According to r²SCAN, of the electrons alone, at long wavelengths, Ac3O4Br in #8 has a refr. index of 1.965 and a birefringence Δn of 0.058.
According to r²SCAN, of the electrons alone, at long wavelengths, Li3NbO4 (lithium orthoniobate) in #121 has a refr. index of 1.746 and a birefringence Δn of 0.012.
When KIO3 (triclinic, P1) is measured, the refractive index is 1.6959 (single crystal, at 589 nm, least principal value, 298 K). According to r²SCAN, of the electrons alone, at long wavelengths, KIO3 (potassium iodate) in #33 has a refr. index of 1.782 and a birefringence Δn of 0.063.
According to r²SCAN, of the electrons alone, at long wavelengths, KAlF4 (potassium tetrafluoroaluminate) in #127 has a refr. index of 1.393 and a birefringence Δn of 0.011.
According to r²SCAN, of the electrons alone, at long wavelengths, CsGeF3 in #11 has a refr. index of 1.523 and a birefringence Δn of 0.070.
At the r²SCAN, of the electrons alone level, CsNaAu2Te2 in #72 shows a refr. index of 2.401.
According to r²SCAN, of the electrons alone, at long wavelengths, ZnSi2O5 in #66 has a refr. index of 1.540 and a birefringence Δn of 0.046.
At the r²SCAN, of the electrons alone, at long wavelengths level, Sr3O2(O2) in #44 shows a refr. index of 1.822 and a birefringence Δn of 0.065.
At the r²SCAN, of the electrons alone, at long wavelengths level, NaLi3Zr2N4 in P-3m1 shows a refr. index of 2.598 and a birefringence Δn of 0.409.
Experiment gives Sb2S3 (Pnma) a refractive index of 3.308 (at 1550 nm, crystalline state, ellipsometry). Experiment gives Sb2S3 (stibnite, Pnma) a size of the birefringence of 0.61 (single crystal, at 610 nm, difference of two measured principal indices). According to r²SCAN, of the electrons alone, at long wavelengths, Sb2S3 (antimony sulfide) in #11 has a refr. index of 3.092 and a birefringence Δn of 0.807.
According to r²SCAN, of the electrons alone, at long wavelengths, Ac2MgTiO6 in #11 has a refr. index of 2.182 and a birefringence Δn of 0.038.
Experiment gives KSCN (Pbcm) a refractive index of 1.66 (at 589 nm). At the r²SCAN, of the electrons alone, at long wavelengths level, orthorhombic potassium rhodanide shows a refr. index of 1.661 and a birefringence Δn of 0.219.
At the r²SCAN, of the electrons alone, at long wavelengths level, SrCaZr2O6 in #11 shows a refr. index of 2.064 and a birefringence Δn of 0.020.
According to r²SCAN, of the electrons alone, at long wavelengths, CsLuO2 in #160 has a refr. index of 1.982 and a birefringence Δn of 0.034.
At the r²SCAN, of the electrons alone, at long wavelengths level, SrLa2Ta2N6 in #139 shows a refr. index of 3.025 and a birefringence Δn of 0.530.
According to r²SCAN, of the electrons alone, LiTlCdO3 in #44 has a refr. index of 2.431 and a birefringence Δn of 0.147.
At the r²SCAN, of the electrons alone, at long wavelengths level, Ca2TiSiO6 in #14 shows a refr. index of 2.148 and a birefringence Δn of 0.008.
According to r²SCAN, of the electrons alone, at long wavelengths, KCO in #139 has a refr. index of 1.620 and a birefringence Δn of 0.227.
According to r²SCAN, of the electrons alone, at long wavelengths, Sr2H3Br in #164 has a refr. index of 1.972 and a birefringence Δn of 0.075.
According to r²SCAN, of the electrons alone, at long wavelengths, BaHBO2 in P21/c has a refr. index of 1.744 and a birefringence Δn of 0.130.
When NaSbO3 (R-3) is measured, the refractive index is 1.75 (powder, commercial grade, about 95% pure) and the size of the birefringence is 0.21 (at 589 nm, optically negative, rotary compensator). According to r²SCAN, of the electrons alone, at long wavelengths, ilmenite sodium antimonate in #148 has a refr. index of 1.761 and a birefringence Δn of 0.206.
At the r²SCAN, of the electrons alone, at long wavelengths level, Na3Sm2(BO3)3 in #46 shows a refr. index of 1.732 and a birefringence Δn of 0.034.
According to r²SCAN, of the electrons alone, Cs2NaAlP2 in #72 has a refr. index of 2.377.
At the r²SCAN, of the electrons alone, at long wavelengths level, K4P3H7 in R3 shows a refr. index of 1.677 and a birefringence Δn of 0.100.